Simulation summary

LDA predicts that cubic Mn1 O6 Sr2 Ti1 (Fm-3m, cubic) (-1.2% biaxial strain in the (001) plane) has a density ρ of 5.770 g/cm^3. r2SCAN gives Pb3S2Se (P-3m1) (+1.5% uniaxial strain along [0001]) (remark: without LO-TO splitting) a top zone-centre optical mode of 231 cm-1. PBE0@PBE gives tetragonal Mg1 O2 Sn1 (P4mm, tetragonal) a calculated band-gap energy of 2.95 eV. r2SCAN gives orthorhombic Cs1 Hg1 Se1 (Cmcm, orthorhombic) a near-Fermi-level density of states (DOS, window half-width ≈ 0.2 eV) of 1.133 states/eV per atom. PBE gives rhombohedral C5 Hf2 Si3 (R3m, rhombohedral) a density ρ of 6.551 g/cm^3, a mean distance to the closest neighbouring atom of 1.950 angstrom, a unit-cell parameter a of 3.279 angstrom, a c-axis length of 40.93 angstrom and a mean distance between the hafnium site and the 4 closest atoms of 2.126 angstrom. r2SCAN gives pyrite-type RuS2 (Pa-3) (at 3 GPa) a calculated band-gap energy of 0.88 eV. As measured, RuS2 (laurite, Pa-3) at ambient pressure has a band gap of 1.4 eV (approximate value). MACE-MPA-0 (machine-learned potential) gives rhombohedral ordered Ge0.2Sn0.8C (R3m, rhombohedral) (remark: doubtful: it includes the strain energy of another functional's geometry) an enthalpy of formation of 0.94 eV atom⁻¹. r2SCAN predicts that a sheet of WTe2 (tungsten telluride) (+0.75% biaxial strain in its plane) has a near-Fermi-level density of states (DOS, window half-width ≈ 0.2 eV) of 0.108 states/eV per atom, an E_strain of 1.703 meV per atom and a mean in-plane stress (σ_xx + σ_yy)/2 (negative in compression) of 1.014 N/m. PBE gives monoclinic hafnia a CBM effective mass of 1.46 mₑ. MACE-MPA-0 (machine-learned potential) predicts that trigonal Al3 N1 P1 Sb1 (P3m1, trigonal) (+3% uniaxial strain along [11-20]) has a volume of 19.4 Å3/atom. SevenNet-0+D3(BJ) (machine-learned potential) predicts that LiBaGaF6 (P-31c) has a C44 of 30.97 GPa, a ν_H of 0.317, an aggregate compressional wave velocity V_P of 4.355 km/s, a polycrystalline transverse sound velocity of 2.255 km/s and an elastic Debye temperature θ_D of 305.3 K. PBEsol predicts that PbNb2O6 (R3) (+1% biaxial strain in the (0001) plane) (remark: doubtful) has a CBM effective mass of 5.65 mₑ. GFN1-xTB (tight binding) predicts that tetragonal ordered Sn0.1Si0.4Ge0.5 (I-4, tetragonal) (-1% uniaxial strain along [001]) has a volume of 23.8 Å3/atom. PET-OMat-S (machine-learned potential) predicts that orthorhombic ordered W0.5Mo0.5Co (Cmmm, orthorhombic) has an enthalpy of formation of 0.04 eV atom⁻¹. LDA gives TiReS2Se2 (Pm) (-2% biaxial strain in the (001) plane) a near-Fermi-level density of states (DOS, window half-width ≈ 0.4 eV) of 0.450 states/eV per atom. r2SCAN predicts that orthorhombic Co5 Fe6 Ni1 (Pmmm, orthorhombic) (remark: doubtful: it includes the strain energy of another functional's geometry) has an enthalpy of formation of -0.19 eV atom⁻¹. MACE-MPA-0 (machine-learned potential) gives orthorhombic ordered Ga1.5Al0.5NP (Cmm2, orthorhombic) (remark: without LO-TO splitting) a top zone-centre optical mode of 445 cm-1. WC gives tetragonal Fe1 Mn1 Ni5 Pd1 (P4/mmm, tetragonal) (remark: doubtful: it includes the strain energy of another functional's geometry) an enthalpy of formation of -0.08 eV atom⁻¹. PBEsol predicts that TaNbP2 (Imm2) has a unit-cell parameter a of 3.309 angstrom, a lattice parameter b of 3.323 angstrom, a c-axis length of 11.30 angstrom, a density ρ of 8.975 g/cm^3 and a mean distance to the closest neighbouring atom of 2.515 angstrom. MACE-MPA-0 (machine-learned potential) predicts that trigonal Au1 In1 Ni1 Sn1 (P3m1, trigonal) has a C44 of 37.34 GPa, a ν_H of 0.337, an aggregate compressional wave velocity V_P of 3.520 km/s, a polycrystalline transverse sound velocity of 1.744 km/s and an elastic Debye temperature θ_D of 213.4 K. SevenNet-l3i5 (machine-learned potential) predicts that tetragonal Be1 Cd2 S1 Se2 (I-4m2, tetragonal) has a minimum optical phonon frequency ω_min at the Γ point (imaginary modes negative) of 43.83 cm-1. PBE gives trigonal ordered Na0.5Li0.5Sn2O3 (P-3m1, trigonal) a volume of 16.0 Å3/atom. PET-MAD-S 1.6 (machine-learned potential) gives tetragonal Cl1 F1 K2 (P4/mmm, tetragonal) an enthalpy of formation of -2.50 eV atom⁻¹. PET-OMAD-S (machine-learned potential) gives wurtzite MgTe (P63mc) a Hill-averaged shear modulus G_H of 11.44 GPa, a Young's modulus (Voigt–Reuss–Hill average) of 31.06 GPa, a C11 of 52.37 GPa, a C12 of 30.93 GPa, a C13 of 25.38 GPa and a C33 of 59.15 GPa. LDA predicts that rhombohedral ordered Cd0.5Hg0.5S0.5Se0.5 (R3m, rhombohedral) (+2.4% uniaxial strain along [0001]) (remark: without LO-TO splitting) has a top zone-centre optical mode of 257 cm-1. r²SCAN+D3(BJ) gives trigonal Te (P3221) (+0.8% biaxial strain in the (0001) plane) a strain perpendicular to the (0001) plane of -0.493 %. LDA gives Zn3SSe2 (P3m1) (-0.5% uniaxial strain along [1-100]) a CBM effective mass of 0.11 mₑ. PBE predicts that InP (P-6m2) has a bulk modulus B of 65 GPa. When InP (cubic, F-43m) is measured, the bulk modulus is 71 GPa. PBE gives tetragonal Cd2 Mg1 Mo1 O6 (I4/m, tetragonal) (remark: doubtful) a hole conductivity effective mass (directional harmonic mean) of 3.798 mₑ. PBEsol gives orthorhombic Ta2O5 (tantala) (Pmmn, orthorhombic) a calculated lowest direct bandgap of 2.793 eV. As measured, Ta2O5 (Amm2) has a band gap of 4.0 eV (powder, diffuse reflectance). PBE0 predicts that tetragonal F4 Sc1 Tl1 (P4/mmm, tetragonal) (+3% uniaxial strain along [001]) has a calculated lowest direct bandgap of 6.665 eV. PBE gives RuCoSi4 (R-3m) (remark: doubtful: it includes the strain energy of another functional's geometry) an enthalpy of formation of -0.34 eV atom⁻¹.